Calculated properties

Zr3BeP2 (Pnma)
functional: r2SCAN+rVV10
magnetic moment: 0.0 μB/atom

Cl5ErTl2 (Pnma, No. 62)
functional: r2SCAN+rVV10
shear modulus: 12 GPa
Young's modulus: 31 GPa

double perovskite CdO6Sr2Te
functional: HSE
calculated least direct gap: 3.58 eV
lab value: band gap 3.8 eV (powder, diffuse reflectance)

Al2MgN4Si (Pmn2_1, No. 31)
functional: the study of doping limits (r2SCAN+rVV10, against HSE06's band edges)
p-type doping limit above the valence-band top: 1.75 eV
n-type doping limit below the conduction-band bottom: 1.20 eV
higher doping limit: 1.75 eV

AlGe2Ir2 (P-3m1, No. 164)
functional: r²SCAN
mean energy of a set of vacancies: 1.11 eV

As2Hg (P-3m1, No. 164)
functional: r2SCAN+D4
shear modulus: 11 GPa
Young's modulus: 29 GPa

InMoZr2 (Fm-3m, No. 225)
functional: r²SCAN
mean surface energy of the equilibrium shape: 1.84 J/m²
flatness of the equilibrium shape: 1
elongation of the equilibrium shape: 1
sphericity of the equilibrium shape: 0.98
formation energy of a 5 nm particle: 0.098 eV per atom

As2CuGa3Te2 (P-4m2, No. 115)
functional: r2SCAN+rVV10
magnetic moment: 0.0 μB/atom

Ga4Nb5(11-20) slab (P6_3/mcm, No. 193)
functional: r²SCAN
surface energy: 2.3 J/m2

Sc3MoO6 (R-3)
functional: r2SCAN+U
shear modulus: 75 GPa
Young's modulus: 197 GPa

MgNb2O4 (Pbcm, No. 57)
functional: HSE
magnetic moment: 0.0 μB/atom

NTi2Zn (P6_3/mmc, No. 194), neutral vacant zinc site (VZn)
functional: r²SCAN
change of the net moment by a vacancy: 0.00 μB

thortveitite-type calcium pyroarsenate
functional: HSE
calculated band gap: 5.7 eV

B2FeMn (Pmc2_1, No. 26)
functional: r²SCAN
volume: 8 Å³/atom

In3Te4 (R-3m, No. 166)
functional: r2SCAN+rVV10
resistivity times mean free path: 40.4 10⁻¹⁶ Ω m²
resistivity times mean free path, along the best axis: 30.1 10⁻¹⁶ Ω m²
resistivity times mean free path, along the worst axis: 130.6 10⁻¹⁶ Ω m²
spin polarisation of the current, negative for the minority spin: 0.00 %

Sb3Te2S2 (C2/m)
functional: r2SCAN+rVV10
flatness of the equilibrium shape: 1.17
share of the equilibrium shape on its main form of face: 32 %
mean surface energy of the equilibrium shape: 0.221 J/m²
formation energy of a 5 nm particle: -0.042 eV per atom
sphericity of the equilibrium shape: 0.92

Hg2InBi5 (Cm), (021) surface
functional: r2SCAN+rVV10
remark: perhaps lowered by a distortion
surface energy: 0.4 J/m2

Ag3F6Zn (P2_1/c, No. 14), face: (0 1 0)
functional: a search for surface states (r2SCAN)
remark: may differ on a face or cut of like energy
calculated part of the gap that surface states fill: 0.17 eV
calculated reach of filled surface states into the gap: 0.13 eV
calculated reach of empty surface states into the gap: 0.04 eV

AsCuHf2(111) slab (P2_1/m, No. 11)
functional: r2SCAN+rVV10
work function: 4.1 eV

La4PS3 (I4/mmm)
functional: r2SCAN+rVV10
density: 5.49 g/cm³
energy above competing phases: 1 meV/atom
cohesive energy: 6.05 eV/atom
states at Fermi level: 0.46 per eV per atom

Pd3Zn (Pm-3m, No. 221)
functional: HSE
calculated band gap: 0.0 eV

Ba15O40SrTe8 (P1, No. 1)
functional: r2SCANh
magnetic moment: 0.0 μB/atom

Hg3Mg8S12Sn(001) slab (P1, No. 1)
functional: r²SCAN
surface energy: 0.3 J/m2

FePtZr4 (I422, No. 97)
functional: r²SCAN
volume: 20 Å³/atom